DFT results

Hg2SiS4 in I-4
functional: DD-PBE0
calculated maximum bandgap in the neighbourhood of the Fermi energy: 2.237 eV
calculated occupied-unoccupied gap: 2.237 eV

ordered Cd0.25Hg0.375Zn0.375Te in P-4, Sb_Zn center (site 2 of 2), 1 in 6
functional: HSE06
calculated maximum bandgap in the neighbourhood of the Fermi energy: 0.610 eV
calculated occupied-unoccupied gap: 0.000 eV

ordered In0.75Ga0.25Te0.25Se0.75 in Pmn21
functional: evGW@r²SCAN
calculated maximum bandgap in the neighbourhood of the Fermi energy: 1.364 eV
calculated occupied-unoccupied gap: 1.364 eV

LaVO4 in P21/c
functional: DD-r²SCANH
calculated maximum bandgap in the neighbourhood of the Fermi energy: 6.261 eV
calculated occupied-unoccupied gap: 6.261 eV
expt.: band gap = 3.4 eV (monoclinic monazite, powder, 300 K, diffuse reflectance)

Sc5InN6 in Pmmm, V_N^{×} center (site 2 of 4), 24-atom cell
functional: HSE06
calculated maximum bandgap in the neighbourhood of the Fermi energy: 0.812 eV
calculated occupied-unoccupied gap: 0.000 eV

BaWO4 in C2/c
functional: r²SCAN
calculated maximum bandgap in the neighbourhood of the Fermi energy: 5.253 eV
calculated occupied-unoccupied gap: 5.253 eV

TlHgAsS3 in Cmce
functional: HSE06
calculated maximum bandgap in the neighbourhood of the Fermi energy: 2.134 eV
calculated occupied-unoccupied gap: 2.134 eV

Pb3Zr2TiO9 in Amm2
functional: HSE06
calculated maximum bandgap in the neighbourhood of the Fermi energy: 3.788 eV
calculated occupied-unoccupied gap: 3.788 eV